Computed values

ordered Cd0.2Zn0.8Te (Imm2) by PET-OMAD-S (machine-learned potential) -> average volume per atom 29.2 Å³ per atom
Nb2Co3Rh3 (Fmmm) by HSEsol -> average volume per atom 12.7 Å³ per atom
GeIBr2 (C2/m), at p = 2 GPa by HSE06+D3 -> average volume per atom 33.6 Å³ per atom
Pd7Tl (I4/mmm) by MS-B86bl -> average volume per atom 15.5 Å³ per atom
TeO3 (P6322) by PBEsol+D3(BJ) -> average volume per atom 10.7 Å³ per atom [experiment: TeO3 (R-3c): volume = 11.27 Å³/atom (diffraction)]
AlB2-type ScB2 (P6/mmm) by OFR2 -> average volume per atom 10.0 Å³ per atom [experiment: volume = 10.08 Å³/atom (diffraction)]
ordered Ta0.5Nb2.5In (I4/mmm) by DFT (PBEsol) -> average volume per atom 18.4 Å³ per atom
La2Ag3AuSi4 (C222), at 1.5 GPa by DFT (PBEsol) -> average volume per atom 18.8 Å³ per atom
Mg5HgO6 (P4/mmm) by r2SCAN meta-GGA -> average volume per atom 10.5 Å³ per atom
inverse spinel Fe3O4, +3% [001] uniaxial strain by DFT (PBEsol) (remark: doubtful) -> average volume per atom 9.3 Å³ per atom [experiment: unstrained Fe3O4 (Fd-3m): volume = 10.50 Å³/atom (diffraction)]
rhombohedral perovskite KNbO3, ε_biax = -2% in the (0001) plane by LAK -> average volume per atom 13.2 Å³ per atom [experiment: unstrained KNbO3 (P4mm): volume = 12.98 Å³/atom (diffraction)]
YAl3O6 (R3), +2.25% uniaxial strain along [0001] by PET-OMAD-S (machine-learned potential) -> average volume per atom 9.8 Å³ per atom